Computed values

compound, space group, system, functional, volume [Å³/atom], measured
MnSrGe2O7, "Cmcm, #63", -, PBE+U, 14, -
ZnTiO3 (zinc titanium oxide), "Pm-3m, #221", under 8 GPa, PBEsol, 11, -
fcc Ir, "Fm-3m, #225", -, PBEsol, 14, volume = 14.15 Å³/atom (diffraction)
CaLi2Si2O6, "R-3, #148", -, LDA, 11, -
Rb3NbO8 (rubidium niobium oxide), "I-42m, #121", -1.5% (100) biaxial strain, MACE-MPA-0 (machine-learned potential), 17, -
TaTiGe2Si2, "F222, #22", -2.25% [100] uniaxial strain, PET-OMat-S (machine-learned potential), 15, -
Pb3CdSn2S6, Cmmm, -, MACE-MPA-0 (machine-learned potential), 25, -
Cs2MgH2F2, I4/mmm, +1.5% uniaxial strain along [001], LDA, 18, -
Al5PAs4, "R3m, #160", -0.5% (0001) biaxial strain, vdW-DF-cx, 23, -
PbSnI6, R3, -, PBEsol+D3(BJ), 37, -
h-BN, P63/mmc, -3% biaxial strain in the (0001) plane, rev-vdW-DF2, 8, unstrained BN (P63/mmc): volume = 9.04 Å³/atom (diffraction)
Li2PdIn, F-43m, -, RPBE, 17, -
MnRh intermetallic, "Pm-3m, #221", -, r²SCAN+rVV10, 14, volume = 14.10 Å³/atom (diffraction)
BiSbSe3, "R3m, #160", -, r²SCAN+D3(BJ), 28, -
MgZn3O4, P3m1, -0.75% biaxial strain in the (10-10) plane, PBE, 12, -
InBNP, "P3m1, #156", -, LDA, 13, -